First-principles data

Q: What does PBEsol+D3 give for ordered Rb2K0.5Na0.5AuO [P4/mmm] (-4.5% biaxial strain in the (001) plane)?
A: The volume per atom is 26.2 Å3/atom.

Q: What does SevenNet-l3i5 (machine-learned potential) give for LaCr2B6 [Immm]?
A: The bulk modulus K is 222 GPa.

Task: estimate the PBE+D3(BJ) result for spinel In2MgSe4 (remark: doubtful).
Answer: mean high-frequency relative permittivity 7.841 and long-wavelength index of refraction (isotropic average) 2.800

Q: What does LDA give for CsCl-type AlCo (+0.5% biaxial strain in the (001) plane)?
A: The volume per atom is 10.9 Å3/atom.

Q: What does rev-vdW-DF2 give for BiSc3Se2Te4 [R3m]?
A: The theoretical density is 5.819 g/cm^3, the mean nearest-neighbour (NN) spacing is 2.856 Å, the lattice parameter along the a axis is 4.085 Å, the c-axis length is 59.96 Å and the average nearest-neighbor distance at the 6-coordinate Sc site is 2.878 Å.

Q: What does r2SCAN give for ScRuFe2O6 [R3]?
A: The density of electronic states g(E) within roughly 0.2 eV on either side of the Fermi level is 0.329 states/eV per atom, the DOS spin polarization near EF is -97.02 % and the largest on-site spin moment is 3.865 Bohr magnetons.

Task: estimate the HSE06@PBE result for a free-standing 2D crystal of As2Se3.
Answer: calculated Eg^dir 2.421 eV

Q: What does PBE give for a free-standing 2D crystal of GeF4?
A: The frequency of the lowest Γ-point optical mode (negative values denote imaginary frequencies) is 130.7 cm-1.

Q: What does PBEsol give for a free-standing 2D crystal of FeBr2 (on the lattice of CuBr2) (remark: doubtful)?
A: The density of electronic states g(E) within roughly 0.2 eV on either side of the Fermi level is 1.379 states/eV per atom.

Q: What does rVV10 give for AgGa3 [P63/mmc] (remark: doubtful: it includes the strain energy of another functional's geometry)?
A: The enthalpy of formation is 0.09 eV/atom.

In experiments on unstrained PbZrO3 (Amm2), the volume is 14.36 Å³/atom (diffraction).
Task: estimate the PET-MAD-S 1.6 (machine-learned potential) result for PbZrO3 [Amm2] (-1.2% biaxial strain in the (001) plane).
Answer: volume per atom 14.4 Å3/atom

Task: estimate the r2SCAN result for SnTiBa2O6 [Pmm2].
Answer: enthalpy of formation -2.98 eV/atom

Measurements on unstrained Si3N4 (cubic spinel, Fd-3m) find a band gap of 4.8 eV (powder, soft X-ray absorption and emission spectroscopy).
Task: estimate the HSE06@PBE result for beta-Si3N4 [P63/m] (-1.6% biaxial strain in the (0001) plane).
Answer: calculated Eg^dir 5.841 eV

Q: What does r²SCAN+D3(BJ) give for beta-SiBr4 (+1.5% biaxial strain in the (100) plane)?
A: The calculated Eg^dir is 4.737 eV.

Q: What does PET-OMat-S (machine-learned potential) give for β-FeB (+2% biaxial strain in the (001) plane, other dimensions held)?
A: The energy difference ΔE with respect to the unstrained lattice is 10.61 meV per atom and the average in-plane stress (tensile positive) is 10.09 GPa.

Q: What does PBE give for TaNbCN [R3m] (+1% biaxial strain in the (10-10) plane)?
A: The density of electronic states g(E) within roughly 0.2 eV on either side of the Fermi level is 0.295 states/eV per atom, the ⟨vF⟩ is 7.699 10⁵ m/s, the energy difference ΔE with respect to the unstrained lattice is 3.899 meV per atom and the average in-plane stress (tensile positive) is 5.501 GPa.

Q: What does PBEsol give for Ge3Pb2C3 [P3m1]?
A: The density of electronic states g(E) within roughly 0.2 eV on either side of the Fermi level is 0.201 states/eV per atom.

Q: What does GFN1-xTB (tight binding) give for Ga3PAs2 [P3m1]?
A: The modulus of rigidity (Hill average) is 29.66 GPa, the isotropic Young's modulus in the Voigt–Reuss–Hill (VRH) scheme is 76.44 GPa, the stiffness matrix element C11 is 105.3 GPa, the stiffness matrix element C12 is 43.57 GPa, the stiffness matrix element C13 is 34.79 GPa and the stiffness matrix element C33 is 106.4 GPa.

Task: estimate the PBEsol result for WHfCSi [R3m] (-1% biaxial strain in the (0001) plane).
Answer: strain component in the direction normal to (0001) 1.308 %

Task: estimate the PBEsol result for ordered Ge1.5Si1.5N4 [Pm].
Answer: volume per atom 11.4 Å3/atom

Q: What does SevenNet-l3i5 (machine-learned potential) give for La2MgSiO6 [P4/mmm]?
A: The bulk modulus K is 178 GPa.

Q: What does PBEsol give for ZrAl2MgO6 [P4/mmm]?
A: The calculated bandgap is 1.95 eV.

When InN (P63mc) is measured, the Vickers hardness is 11.2 GPa and the Debye temperature is 660 K (wurtzite, calorimetric, calorimetry). When InN (P63mc) is measured, the C44 is 55 GPa (film, grazing-incidence inelastic x-ray scattering).
Q: What does AM05 give for wurtzite InN [P63mc] (remark: doubtful)?
A: The stiffness matrix element C44 is 40.88 GPa, the VRH Poisson's ratio is 0.325, the empirical Vickers hardness estimate is 7.121 GPa, the polycrystalline longitudinal sound velocity is 5.199 km s⁻¹, the isotropic aggregate VS is 2.646 km s⁻¹ and the Debye temperature from elastic wave velocities is 351.2 K.

Task: estimate the PET-OMat-S (machine-learned potential) result for Al2NiCo [Pmmm].
Answer: relative energy E_rel (reference: P2/m ordering) 0.068 meV per atom

Task: estimate the PBE result for Cd2MgSTe2 [Imm2].
Answer: bulk modulus K 40 GPa

Task: estimate the SevenNet-l3i5 (machine-learned potential) result for NbGaCs4Br12 [R-3m].
Answer: modulus of rigidity (Hill average) 3.10 GPa, isotropic Young's modulus in the Voigt–Reuss–Hill (VRH) scheme 8.08 GPa, stiffness matrix element C11 12.81 GPa, stiffness matrix element C12 5.09 GPa, stiffness matrix element C13 4.10 GPa and stiffness matrix element C33 10.50 GPa

Task: estimate the MACE-MPA-0 (machine-learned potential) result for MoTiCN [R3m].
Answer: frequency of the lowest Γ-point optical mode (negative values denote imaginary frequencies) 56.01 cm-1

Q: What does GFN1-xTB (tight binding) give for ordered Mo0.75W0.25S2 [Imm2] (+2% biaxial strain in the (010) plane, other dimensions held) (remark: doubtful: it relaxed to a cell whose proportions differ from the given one's by over 8%)?
A: The energy difference ΔE with respect to the unstrained lattice is 8.684 meV per atom and the average in-plane stress (tensile positive) is 3.800 GPa.

Task: estimate the LDA result for HfMn2 [P63/mmc] (+2% biaxial strain in the (11-20) plane, other dimensions held).
Answer: density of electronic states g(E) within roughly 0.4 eV on either side of the Fermi level 1.323 states/eV per atom, energy difference ΔE with respect to the unstrained lattice 15.99 meV per atom and average in-plane stress (tensile positive) 9.371 GPa

Q: What does PBEsol give for Ba4OBr6 [P63mc]?
A: The calculated Eg^dir is 4.124 eV.

Q: What does MACE-MPA-0 (machine-learned potential) give for NiPdCoMn [Pmm2] (+0.75% biaxial strain in the (100) plane)?
A: The volume per atom is 13.0 Å3/atom.

Q: What does PBEsol give for Mo2W2NbSi10 [Fmmm]?
A: The distance from Mo to its farthest first-shell neighbor is 2.638 Å.